Simulation summary

We ran r2SCAN on ScTi2Ir2B2 in Cmmm and found that its heat of formation is -1.0 eV per atom. When 3R-AgAlO2 (gap: HSE06, wavelength: 532, thickness: 500) is calculated with r2SCAN with independent particles and HSE06's gap, the electronic contribution to the relative permittivity at the independent-particle level is 4.92. When IrSb3 in Im-3 is calculated with r2SCAN, the ρ is 9.13 g cm⁻³, the E_compound − E_competing phases is -77 meV per atom and the E_coh is 4.09 eV per atom. Measurements on it find a density of 9.35 g/cm³ (skutterudite, 298 K, X-ray density). We ran HSE06+D3 on Rb6OSe2 in P-3 and found that its cell volume per atom is 31 Å³ per atom. We ran PBEsol on Nd4Ti3O12 in R-3 and found that its heat of formation is -3.4 eV per atom. When SrLaNi3As3O in P4/nmm is calculated with PBEsol, from the Fermi surface, the average unscreened plasma frequency is 3.47 eV. We ran HSE06 on SrH2 in P42/mnm and found that its heat of formation is -0.5 eV per atom. When SrH2 (Pnma) is measured, the formation enthalpy is -180 kJ/mol (at 298 K). When LaRhGa3 in Cmcm is calculated with r2SCAN, the ρ is 7.70 g cm⁻³, the E_compound − E_competing phases is -19 meV per atom, the E_coh is 4.40 eV per atom and the DOS at E_F is 0.32 per eV per atom. We ran HSE06 on SrB2S4 in R3c and found that its computed E_g (direct) is 3.26 eV. When Nb3N4 in I-4m2 is calculated with r2SCAN, the ρ is 7.29 g cm⁻³, the E_compound − E_competing phases is 84 meV per atom, the E_coh is 6.62 eV per atom and the DOS at E_F is 0.18 per eV per atom. We ran r2SCAN on 3C-SiC and found that its heat of formation is -0.3 eV per atom. In the lab, it shows a formation enthalpy of -73.1 kJ/mol (give or take 0.033, at 298 K). We ran HSE06 on RbScO2 in R-3m and found that its computed energy band gap is 4.9 eV. We ran GW (G0W0@r2SCAN) on Li3Ge4Cl11 in P-1 (start: r²SCAN) and found that its computed energy band gap is 4.5 eV. When Cs3SbTe4 in I-43m is calculated with r2SCAN+rVV10, the ρ is 4.60 g cm⁻³, the E_compound − E_competing phases is 37 meV per atom and the E_coh is 2.73 eV per atom. When BiHgI5 in P4/n is calculated with HSE06, the computed E_g (direct) is 1.92 eV. When DyPt3Be2 in P6/mmm is calculated with r2SCAN, the ρ is 14.29 g cm⁻³, the E_compound − E_competing phases is -57 meV per atom and the DOS at E_F is 0.22 per eV per atom.